KBiO2 (R-3m) | PBE | formation energy -1.31 eV/atom
cubic BaF2 (No. 225) | PBE (remark: without LO-TO splitting) | highest zone-center phonon 231 cm-1 [experiment: highest zone-centre phonon = 240.9 cm⁻¹ (fluorite, single crystal, 300 K, Raman spectroscopy)]
CsRbSCl6 (P42/mmc) | PBEsol | density 3.074 g/cm³ | mean distance to the nearest neighbour 2.587 Å | lattice constant a 7.079 Å | lattice constant c 9.985 Å
Sn5Si3 (No. 156) | LAK | calculated band gap 0.00 eV
Hg4ZnS5 (I-4m2) | Stillinger-Weber (force field) | lowest optical phonon at the zone centre (negative if imaginary) 35.28 cm⁻¹
RbCrV2O7 (P2/c) | PBE+U | magnetic moment 0.27 μB/atom
CoNiGeSi (No. 11), ε_biax = -3% in the (001) plane | PBEsol | lattice constant a 5.035 Å | lattice constant b 3.141 Å | lattice constant c 6.045 Å | density 7.586 g/cm³ | mean distance to the nearest neighbour 2.262 Å | shortest distance from Ge to its first shell of neighbours 2.319 Å
RbNaPb2F6 (P4/mmm) | SevenNet-l3i5 (machine-learned potential) (remark: doubtful: it relaxed to a cell whose proportions differ from the given one's by over 8%) | formation energy -2.43 eV/atom
gamma-SnF2 (No. 92) | MACE-MPA-0 (machine-learned potential) | energy relative to the P212121 structure 0.00 meV/atom
AuAg3 (No. 59), under uniaxial strain of +2.4% in the [010] direction | PBEsol | longest distance from Ag to its first shell of neighbours 2.929 Å | mean transverse strain -0.680 %
Sr2CaGa3Si3H3 (No. 146) | PBE | volume 18.6 Å³/atom
Cr3FeO6 (No. 146) | PBE (remark: doubtful: the gap is so narrow that the bands may be inverted) | electron effective mass 4.69 m_e
MgTe (No. 186) | r²SCAN | calculated band gap 3.02 eV [experiment: MgTe (phase not stated): band gap = 3.5 eV (approximate)]
CdZnS2 (No. 156), ε_biax = +1% in the (0001) plane | HSE06 | calculated smallest direct gap 2.543 eV
LaBiAl2O6 (P-3m1) | HSE06 | calculated smallest direct gap 3.771 eV
PbHgSSe (Pmm2) | PET-OMat-S (machine-learned potential) | volume 28.5 Å³/atom
BaPO3 (No. 14) | PBEsol | mean distance from the O site to its first shell of neighbours 1.544 Å
Pb3Hg2Se5 (No. 12) | PBEsol | volume 26.1 Å³/atom
GeSi2C3 (P63mc) | HSE06 | calculated band gap 2.81 eV
ZnTeMoO6, free-standing 2D crystal | PBEsol | electron effective mass 0.96 m_e
MnFe2Ni3 (P4/mmm), +1% biaxial strain in the (001) plane | PBE (remark: doubtful) | volume 11.4 Å³/atom
3R-InSe, -3% strain along the [0001] axis, no transverse cell relaxation | PBE+D3(BJ) | lowest optical phonon at the zone centre (negative if imaginary) 40.13 cm⁻¹
SnSi4CGe4 (R3m) | GFN1-xTB (tight binding) | volume 21.3 Å³/atom
Ti6InSb (P-6m2), at 7.5 GPa | LDA | volume 16.0 Å³/atom